Simulation summary

At the PBEsol level, ZnReS4 (No. 10) (at a pressure of 3 GPa) shows a lattice parameter a of 4.673 angstrom, a b lattice parameter of 3.627 angstrom, a c of 5.717 angstrom, a density ρ of 6.509 g cm⁻³, a mean nearest-neighbour distance of 2.268 angstrom and a smallest first-neighbour distance of rhenium of 2.315 angstrom. According to PBE+D3(BJ), SnSeTe (No. 156) has a lattice parameter a of 4.116 angstrom, a c of 5.548 angstrom, a density ρ of 6.635 g cm⁻³, a mean nearest-neighbour distance of 2.891 angstrom, a smallest first-neighbour distance of tellurium of 2.970 angstrom and a longest Te bond length in the first coordination shell of 3.232 angstrom. At the PBEsol level, rock-salt HfC (No. 225) shows a lattice parameter a of 4.605 angstrom, a density ρ of 12.96 g cm⁻³, a mean nearest-neighbour distance of 2.302 angstrom and a closest interatomic contact involving hafnium of 2.302 angstrom. As measured, HfC (Fm-3m) has a = 4.619 Å (NaCl type, 293 K) and a density of 12.6 g/cm³ (theoretical density). At the PBEsol level, rock-salt TaC shows a lattice parameter a of 4.440 angstrom, a density ρ of 14.64 g cm⁻³ and a mean nearest-neighbour distance of 2.220 angstrom. Experimentally, TaC (Fm-3m) has a = 4.456 Å and a density of 14.48 g/cm³ (fcc). At the r2SCAN level, TiTaAl2 (No. 12) (uniaxial strain ∥ [010]: -0.75%) shows a lattice parameter a of 11.96 angstrom, a b lattice parameter of 3.965 angstrom, a c of 9.122 angstrom, a density ρ of 7.239 g cm⁻³, a mean nearest-neighbour distance of 2.806 angstrom and a smallest first-neighbour distance of tantalum of 2.804 angstrom. At the PBEsol level, ordered LiTa0.5Nb0.5S3 (No. 148) (uniaxial strain ∥ [0001]: -1%) shows a lattice parameter a of 6.239 angstrom, a c of 16.36 angstrom, a density ρ of 4.338 g cm⁻³, a mean nearest-neighbour distance of 2.427 angstrom, a smallest first-neighbour distance of lithium of 2.476 angstrom and a longest Li bond length in the first coordination shell of 2.641 angstrom. At the PBEsol level, MnFeCoNi (No. 25) (uniaxial strain ∥ [100]: +0.8%) shows a lattice parameter a of 2.495 angstrom, a b lattice parameter of 3.440 angstrom, a c of 4.943 angstrom, a density ρ of 8.941 g cm⁻³, a mean nearest-neighbour distance of 2.445 angstrom and a smallest first-neighbour distance of iron of 2.434 angstrom. At the LDA level, ordered Mg0.25Cd0.25Zn0.5O (No. 6) (uniaxial strain ∥ [001]: -1%) shows a lattice parameter a of 5.309 angstrom, a b lattice parameter of 3.287 angstrom, a c of 11.37 angstrom, a density ρ of 5.547 g cm⁻³, a mean nearest-neighbour distance of 1.969 angstrom and a smallest first-neighbour distance of cadmium of 2.131 angstrom. At the PBEsol level, Ti2HfCN2 (No. 44) shows a lattice parameter a of 3.080 angstrom, a b lattice parameter of 4.332 angstrom, a c of 9.252 angstrom, a density ρ of 8.453 g cm⁻³ and a mean nearest-neighbour distance of 2.135 angstrom. At the PBEsol level, BaCaHf2O6 (I-42m) (at 1.5 GPa) shows a lattice parameter a of 5.690 angstrom, a c of 8.282 angstrom, a density ρ of 7.809 g cm⁻³, a mean nearest-neighbour distance of 2.174 angstrom, a smallest first-neighbour distance of hafnium of 2.070 angstrom and a longest Hf bond length in the first coordination shell of 2.074 angstrom. At the PBEsol level, ordered Cd0.75Zn0.25Se (No. 65) shows a lattice parameter a of 7.882 angstrom, a b lattice parameter of 11.09 angstrom, a c of 3.939 angstrom, a density ρ of 6.930 g cm⁻³ and a mean nearest-neighbour distance of 2.648 angstrom. At the PBE+U level, Mg2EuCu9 (No. 194) shows a lattice parameter a of 5.117 angstrom and a c of 16.16 angstrom. According to PBE+D3(BJ), ordered Ta0.75Nb0.25S2 (No. 25) has a lattice parameter a of 3.299 angstrom, a b lattice parameter of 11.66 angstrom, a c of 5.724 angstrom, a density ρ of 6.732 g cm⁻³, a mean nearest-neighbour distance of 2.463 angstrom and a smallest first-neighbour distance of tantalum of 2.455 angstrom. At the PBEsol level, PbZrO3 (No. 99) (-1% (001) biaxial strain) shows a lattice parameter a of 4.076 angstrom, a c of 4.305 angstrom, a density ρ of 8.043 g cm⁻³, a mean nearest-neighbour distance of 2.125 angstrom, a smallest first-neighbour distance of zirconium of 1.971 angstrom and a longest Zr bond length in the first coordination shell of 2.333 angstrom. In the lab, unstrained PbZrO3 (Pbam) shows a density of 8.3 g/cm³. At the PBEsol level, YTaO4 (No. 115) (at a pressure of 2 GPa) shows a lattice parameter a of 3.538 angstrom, a c of 5.311 angstrom, a density ρ of 8.338 g cm⁻³, a mean nearest-neighbour distance of 2.089 angstrom, a smallest first-neighbour distance of oxygen of 2.014 angstrom and a longest O bond length in the first coordination shell of 2.541 angstrom. When YTaO4 (phase not stated) at ambient pressure is measured, the density is 7.5 g/cm³ (Nb-activated phosphor). According to PBE+D3(BJ), Pb2CaI6 (No. 156) has a lattice parameter a of 4.508 angstrom, a c of 20.98 angstrom, a density ρ of 5.470 g cm⁻³, a mean nearest-neighbour distance of 3.199 angstrom, a smallest first-neighbour distance of iodine of 3.134 angstrom and a longest I bond length in the first coordination shell of 3.232 angstrom. According to PBEsol, α-LiGaO2 (R-3m) (-1.5% uniaxial strain along [0001]) has a lattice parameter a of 2.921 angstrom, a c of 14.21 angstrom, a density ρ of 5.154 g cm⁻³, a mean nearest-neighbour distance of 2.032 angstrom, a smallest first-neighbour distance of gallium of 2.002 angstrom and a longest Ga bond length in the first coordination shell of 2.002 angstrom. Experimentally, unstrained LiGaO2 (R-3m) has a = 2.911, c = 14.466 Å (powder). Experimentally, unstrained LiGaO2 (orthorhombic, class 2mm, Pna21) has a density of 4.19 g/cm³. According to PBE, Ti8Al4CN3 (P2/m) (+3% biaxial strain in the (001) plane) has a lattice parameter a of 5.379 angstrom, a b lattice parameter of 3.106 angstrom, a c of 13.41 angstrom, a density ρ of 4.039 g cm⁻³, a mean nearest-neighbour distance of 2.298 angstrom and a smallest first-neighbour distance of nitrogen of 2.111 angstrom. According to PBEsol, SrPbF4 (No. 123) has a lattice parameter a of 4.117 angstrom, a c of 5.830 angstrom, a density ρ of 6.231 g cm⁻³ and a mean nearest-neighbour distance of 2.509 angstrom. According to rev-vdW-DF2, 2H-WSe2 (P63/mmc) (at 6 GPa) has a lattice parameter a of 3.243 angstrom, a c of 12.38 angstrom, a density ρ of 10.07 g cm⁻³, a mean nearest-neighbour distance of 2.523 angstrom, a smallest first-neighbour distance of selenium of 2.523 angstrom and a longest Se bond length in the first coordination shell of 2.523 angstrom. In the lab, WSe2 (P63/mmc) at ambient pressure shows a density of 9.2 g/cm³. In the lab, WSe2 (hexagonal, P63/mmc) at ambient pressure shows a = 3.28, c = 12.98 Å. According to PBEsol, Ti3NiSi4 (No. 6) (at a pressure of 5 GPa) has a lattice parameter a of 4.915 angstrom, a b lattice parameter of 3.890 angstrom, a c of 5.724 angstrom, a density ρ of 4.920 g cm⁻³, a mean nearest-neighbour distance of 2.415 angstrom and a smallest first-neighbour distance of silicon of 2.272 angstrom. According to PBEsol, CrW2CN2 (No. 38) (uniaxial strain ∥ [100]: +1%) has a lattice parameter a of 2.789 angstrom, a b lattice parameter of 2.823 angstrom, a c of 14.54 angstrom, a density ρ of 13.33 g cm⁻³, a mean nearest-neighbour distance of 2.130 angstrom and a smallest first-neighbour distance of carbon of 2.165 angstrom. At the PBE+U level, Na3Cr2SbO6 (No. 12) shows a lattice parameter a of 5.850 angstrom, a b lattice parameter of 9.237 angstrom, a c of 5.939 angstrom and a conventional unit-cell parameter β of 113.5 °. At the LDA level, TaMo5 (No. 10) (uniaxial strain ∥ [010]: +1.5%) shows a lattice parameter a of 2.698 angstrom, a b lattice parameter of 4.482 angstrom, a c of 7.639 angstrom, a density ρ of 11.88 g cm⁻³, a mean nearest-neighbour distance of 2.667 angstrom and a smallest first-neighbour distance of molybdenum of 2.638 angstrom. According to PBEsol, SrPbAsI (Pmm2) (at 2 GPa) has a lattice parameter a of 4.176 angstrom, a b lattice parameter of 4.890 angstrom, a c of 8.005 angstrom, a density ρ of 5.045 g cm⁻³, a mean nearest-neighbour distance of 2.875 angstrom and a smallest first-neighbour distance of iodine of 3.126 angstrom. According to PBEsol, Li2HgGeO4 (C2221) (-1.5% uniaxial strain along [010]) has a lattice parameter a of 7.559 angstrom, a b lattice parameter of 8.139 angstrom, a c of 6.520 angstrom, a density ρ of 5.813 g cm⁻³, a mean nearest-neighbour distance of 1.869 angstrom and a smallest first-neighbour distance of mercury of 2.190 angstrom. At the r2SCAN level, CdZnTe2 (P-4m2) shows a lattice parameter a of 4.462 angstrom, a c of 6.386 angstrom, a density ρ of 5.656 g cm⁻³, a mean nearest-neighbour distance of 2.707 angstrom and a closest interatomic contact involving cadmium of 2.821 angstrom. At the PBE level, ordered CaMg0.5Zn1.5O3 (No. 146) (-2% (0001) biaxial strain) shows a lattice parameter a of 5.891 angstrom, a c of 16.36 angstrom, a density ρ of 4.019 g cm⁻³, a mean nearest-neighbour distance of 2.015 angstrom, a smallest first-neighbour distance of calcium of 2.170 angstrom and a longest Ca bond length in the first coordination shell of 2.516 angstrom. At the PBE+D3(BJ) level, NbWS3Se (No. 12) shows a lattice parameter a of 24.94 angstrom, a b lattice parameter of 3.259 angstrom, a c of 5.648 angstrom, a density ρ of 6.699 g cm⁻³, a mean nearest-neighbour distance of 2.441 angstrom and a conventional unit-cell parameter β of 102.7 °. According to PBEsol, Li2TiO3 (No. 71) has a lattice parameter a of 2.907 angstrom, a b lattice parameter of 3.946 angstrom, a c of 8.883 angstrom, a density ρ of 3.577 g cm⁻³, a mean nearest-neighbour distance of 1.972 angstrom and a smallest first-neighbour distance of oxygen of 1.965 angstrom. In the lab, Li2TiO3 (C2/c) shows a density of 3.42 g/cm³. According to PBEsol, Zr3Mo2AlN6 (P3m1) (-3% uniaxial strain along [0001]) has a lattice parameter a of 2.992 angstrom, a c of 16.37 angstrom, a density ρ of 7.547 g cm⁻³, a mean nearest-neighbour distance of 2.171 angstrom, a smallest first-neighbour distance of nitrogen of 2.038 angstrom and a longest N bond length in the first coordination shell of 2.273 angstrom. At the PBEsol level, SnSi2O6 (C2) shows a lattice parameter a of 9.187 angstrom, a b lattice parameter of 4.864 angstrom, a c of 5.683 angstrom, a density ρ of 3.543 g cm⁻³, a mean nearest-neighbour distance of 1.669 angstrom and a conventional unit-cell parameter β of 90.64 °.